DFT results

Task: estimate the EAM (force field) result for TiAgAl₂ (space group I-4m2).
Answer: cell volume per atom 17.3 Å³/atom

As measured, LaRh2 (Fd-3m) has a volume of 18.63 Å³/atom (diffraction).
Q: What does DFT (PBE) give for C15 LaRh₂?
A: The cell volume per atom is 19.1 Å³/atom.

Q: What does PET-OMat-S+D3(BJ) (machine-learned potential) give for MgZn₂SeTe₂ (space group I-4m2)?
A: The cell volume per atom is 27.7 Å³/atom.

Q: What does LAK give for PbTiS₃ (space group P4mm)?
A: The cell volume per atom is 25.7 Å³/atom.

Experiment gives unstrained Ti (P63/mmc) a volume of 17.64 Å³/atom (diffraction).
Task: estimate the DFT (r2SCAN) result for alpha-Ti (-0.8% (0001) biaxial strain).
Answer: cell volume per atom 17.1 Å³/atom

Experimentally, MoPt2 (Immm) has a volume of 15.06 Å³/atom (diffraction).
Q: What does DFT-LDA give for MoPt₂ (space group Immm)?
A: The cell volume per atom is 14.5 Å³/atom.

Experiment gives AlN (P63mc) a volume of 10.43 Å³/atom (diffraction).
Task: estimate the MACE-MPA-0+D3(BJ) (machine-learned potential) result for wurtzite AlN (space group P63mc).
Answer: cell volume per atom 10.4 Å³/atom

Task: estimate the DFT (PBEsol) result for GaB₂N₂P (space group I-4m2).
Answer: cell volume per atom 9.5 Å³/atom

Task: estimate the PET-MAD-S 1.6 (machine-learned potential) result for Ga₂AlAs₃ (space group I-4m2).
Answer: cell volume per atom 22.9 Å³/atom

Q: What does SevenNet-0+D3(BJ) (machine-learned potential) give for ordered Ga₀.₂₅Al₀.₇₅N (space group I-42m) (-3% (100) biaxial strain)?
A: The cell volume per atom is 10.4 Å³/atom.

Q: What does DFT (PBEsol) give for HfNbC2 (space group P4/mmm)?
A: The cell volume per atom is 11.6 Å³/atom.

Measurements on CaCN2 (R-3m) find a volume of 14.54 Å³/atom (diffraction).
Q: What does DFT (r2SCAN) give for CaCN₂ (space group R-3m)?
A: The cell volume per atom is 14.6 Å³/atom.

Measurements on HgS (F-43m) find a volume of 25.05 Å³/atom (diffraction).
Task: estimate the DFT (PBEsol) result for HgS (space group Cmc2₁).
Answer: cell volume per atom 25.5 Å³/atom

In the lab, Nb (Im-3m) shows a volume of 18.07 Å³/atom (diffraction).
Task: estimate the EAM (force field) result for Nb (space group Im-3m).
Answer: cell volume per atom 18.1 Å³/atom

In experiments on Mg (P63/mmc) at ambient pressure, the volume is 23.79 Å³/atom (diffraction).
Q: What does DFT (PBEsol) give for hcp Mg (space group P6₃/mmc) (under 0.5 GPa)?
A: The cell volume per atom is 22.2 Å³/atom.

When Ta (Im-3m) is measured, the volume is 18.01 Å³/atom (diffraction).
Task: estimate the rev-vdW-DF2 result for alpha-Ta.
Answer: cell volume per atom 18.0 Å³/atom